Calculated properties

Formula & Symmetry & Method & Atomic volume [Å3/atom] & measured \\
\hline
Ta6GeSi & Pm-3 & DFT-PBEsol & 16.5 & - \\
TiPdSi2 & P21/m & DFT-PBE & 15.2 & - \\
orthorhombic MoTi & No. 65 & SevenNet-l3i5 (machine-learned potential) & 16.1 & - \\
monoclinic Co$_{3}$Se$_{4}$ & - & PET-OMat-S (machine-learned potential) & 16.1 & volume 16.29 Å³/atom (diffraction) \\
hexagonal AgLi$_{2}$P & No. 194 & PW91 & 15.8 & - \\
W2HfTiO8 & Cmm2 & DFT-PBE & 11.6 & - \\
tetragonal AgLiCs$_{2}$Cl$_{4}$ & No. 99 & DFT-PBEsol & 28.9 & - \\
CoFe & Pm-3m & DFT (LDA) & 10.5 & volume 11.66 Å³/atom (diffraction) \\
NaZnH3 & Pm-3m & DFT-PBEsol & 9.6 & - \\
monoclinic Au$_{5}$Fe$_{3}$ & No. 10 & PET-OMat-S (machine-learned potential) & 16.1 & - \\
monoclinic Ta$_{4}$As$_{3}$P & No. 5 & DFT-PBE & 17.2 & - \\
rock-salt BaO & Fm-3m & PBE+D3(BJ) & 21.9 & - \\